Simulation summary

monoclinic LuBiB$_2$O$_6$ (space group Pc) was studied in DFT-PBEsol, where its crystallographic density D$_x$ equals 6.97 g/cc.

In experiments on Co2S3 (cubic), the density is 4.8 g/cm³ (298 K). monoclinic dicobalt trisulfide (Co$_2$S$_3$) (space group C2/m) was studied in DFT-r2SCAN, where its crystallographic density D$_x$ equals 4.67 g/cc, its energy relative to competing phases equals 138 meV/atom, its cohesive energy per atom equals 4.04 eV/atom and its DOS(E$_F$) equals 0.31 per eV per atom.

Within r2SCAN+rVV10, B4 magnesium sulphide is found to have a magnetic moment of 0.00 μB per atom.

Within DFT-r2SCAN, hexagonal ZnMnY (space group P6$_3$/mmc) is found to have a largest site-resolved magnetic moment of 4.06 μ_B, a magnetisation μ$_{0M}$ of 0.73 T, an abs(P(E$_F$)) of 44 % and an energy advantage of parallel spin alignment over the best alternative arrangement of 91.5 meV per magnetic atom.

Within r2SCAN+D3, IO3 (space group C2/m) is found to have an atomic volume of 14.0 Å^3/atom.

tetragonal TiZrLiSi$_2$ (space group P4$_2$/mnm) was studied in DFT-PBE, where its atomic volume equals 16.4 Å^3/atom.

Ni3Bi2S2 (space group C2/c) was studied in DFT-r2SCAN, where its magnetic moment equals 0.00 μB per atom.

Y2Pt2GeI (space group R-3m) (no spin) was studied in HSE06+D3, where its formation energy equals -1.10 eV/atom.

Within DFT-PBEsol, triclinic AgAsO$_3$ (space group P$\bar{1}$) is found to have a crystallographic density D$_x$ of 6.34 g/cc.

Within DFT-HSE06, LiBeF3 (space group Ibam) is found to have a calculated band gap E$_g$ of 9.79 eV.

Within r2SCAN+U, orthorhombic FeNiKF$_6$ (space group Pmmm) is found to have a crystallographic density D$_x$ of 3.61 g/cc and an energy relative to competing phases of 29 meV/atom.

In the lab, Tl2Te3 (C2/c) shows a band gap of 0.7 eV (single crystal, conductivity and Hall effect). monoclinic dithallium tritelluride (Tl$_2$Te$_3$) (space group C2/c) was studied in DFT-HSE06, where its calculated band gap E$_g$ equals 0.91 eV.

Within DFT-r2SCAN, orthorhombic Ni$_3$Sc$_2$GeSi$_4$ (space group Ibam) is found to have a formation energy of -0.68 eV/atom.

rhombohedral FeLi$_2$O$_3$ (space group R3) was studied in r2SCAN+U, where its magnetic moment equals 0.00 μB per atom.

Within DFT-PBE, Fe2TiGa (space group Fm-3m) is found to have a crystallographic density D$_x$ of 7.69 g/cc, an energy relative to competing phases of -27 meV/atom, a cohesive energy per atom of 4.79 eV/atom and a DOS(E$_F$) of 0.92 per eV per atom.

perovskite BaZrS3 (space group Pnma) was studied in r2SCAN+rVV10, where its crystallographic density D$_x$ equals 4.34 g/cc, its energy relative to competing phases equals -32 meV/atom and its cohesive energy per atom equals 5.65 eV/atom.

Within DFT-r2SCAN, CrO2H (space group Pnnm) is found to have a largest site-resolved magnetic moment of 2.42 μ_B, a magnetisation μ$_{0M}$ of 0.00 T and an energy advantage of parallel spin alignment over the best alternative arrangement of -12 meV per magnetic atom.

Within DFT-r2SCAN, tetragonal Pd$_2$NiLi (space group P4mm) (remark: the magnetic order is undecided) is found to have a magnetic moment of 0.24 μB per atom.

cubic UGdBa$_2$O$_6$ (space group Fm$\bar{3}$m) was studied in r2SCAN+U, where its atomic volume equals 17.1 Å^3/atom.

orthorhombic UO$_2$Br (space group Cmcm) was studied in r2SCAN+rVV10, where its magnetic moment equals 0.00 μB per atom.

Within r2SCAN+U, tetragonal Mn$_3$Li$_3$Na$_2$O$_8$ (space group P$\bar{4}$) is found to have an atomic volume of 10.6 Å^3/atom.

tetragonal silicon diarsenide (SiAs$_2$) (space group P$\bar{4}$) was studied in r2SCAN+rVV10, where its magnetic moment equals 0.00 μB per atom.

hexagonal PtBaSi (space group P$\bar{6}$m2) was studied in DFT-PBE, where its atomic volume equals 25.8 Å^3/atom.

orthorhombic FeCsO$_2$ (space group P2$_1$2$_1$2$_1$) (transition: Néel) was studied in r2SCAN linear response, where its Weiss constant θ from linear-response J$_{ij}$ equals -1577 K, its magnon bandwidth from linear-response theory equals 190 meV and its linear-response magnon speed equals 61.4 km s⁻¹.